Computed values

compound & space group & theory & mean atomic volume [Å³ per atom] & measured \\
\hline
Zn$_2$Ge$_5$N$_8$ & P2$_1$/m, no. 11 & r2SCAN & 11.7 & - \\
lithium bismuth telluride LiBiTe$_2$ & Fd-3m, no. 227 & r²SCAN+rVV10 & 29.3 & - \\
lanthanum telluride LaTe & P6$_3$/mmc, no. 194 & r²SCAN+rVV10 & 34.6 & LaTe (Fm-3m): volume 33.11 Å³/atom (diffraction) \\
Gd2S3-type Y$_2$O$_3$ & - & r2SCAN & 12.8 & Y2O3 (Ia-3): volume 14.91 Å³/atom (diffraction) \\
Ga2Se5 & Pnnm & r²SCANh & 25.9 & - \\
(SF3)(BF4) & P23 & r²SCAN+rVV10 & 14.6 & (SF3)(BF4) (Pnma): volume 13.77 Å³/atom (diffraction) \\
iridium telluride Ir$_2$Te$_3$ & Pbcn, no. 60 & r2SCAN & 22.5 & - \\
TaNbNi6 & P4/mmm & r2SCAN & 12.0 & - \\
Pb$_2$CoTeO$_6$ & P2$_1$/c, no. 14 & r²SCAN+U & 12.9 & Pb2CoTeO6 (Fm-3m): volume 12.82 Å³/atom (diffraction) \\
NaGaAlSnAs$_3$ & R3m, no. 160 & r2SCAN & 25.0 & - \\
cadmium tin nitride CdSnN$_2$ & R-3m, no. 166 & r²SCAN+rVV10 & 12.6 & - \\
cesium lead germanide Cs$_4$Pb$_3$Ge & P-43n, no. 218 & r²SCAN+rVV10 & 46.6 & - \\
lithium hafnium boride LiHf$_3$B$_8$ & P6/mmm, no. 191 & r2SCAN & 9.8 & - \\
NbV3O4(AsO4)4 & P4 & r²SCAN+rVV10 & 11.6 & - \\
Sc-Zr-Os compound ScZr$_3$Os$_4$ & Im-3m, no. 229 & PBEsol & 16.9 & - \\
NaYTiNbO$_6$ & P2$_1$, no. 4 & r²SCAN+rVV10 & 11.5 & - \\
TiGe$_2$O$_6$ & Cmmm, no. 65 & r2SCAN & 9.7 & - \\
Sr$_3$LaFe$_2$Mo$_2$O$_{12}$ & P-4, no. 81 & r2SCAN & 12.3 & - \\
rubidium erbium magnesium bromide RbErMgBr$_6$ & P312, no. 149 & r²SCAN+rVV10 & 37.5 & - \\
ordered HgSb$_{0.5}$As$_{0.5}$ & Pca2$_1$, no. 29 & r²SCAN+rVV10 & 26.8 & - \\
LiSiBS4 & I-4 & r²SCAN+rVV10 & 18.1 & - \\
Sb$_2$Se$_5$ & Cc, no. 9 & r²SCAN+rVV10 & 32.0 & - \\
hexagonal Ge$_2$Sb$_2$Te$_5$ & - & rev-vdW-DF2 & 30.0 & - \\
wurtzite BAs & P6$_3$mc, no. 186 & r2SCAN & 13.7 & BAs (F-43m): volume 13.63 Å³/atom (diffraction) \\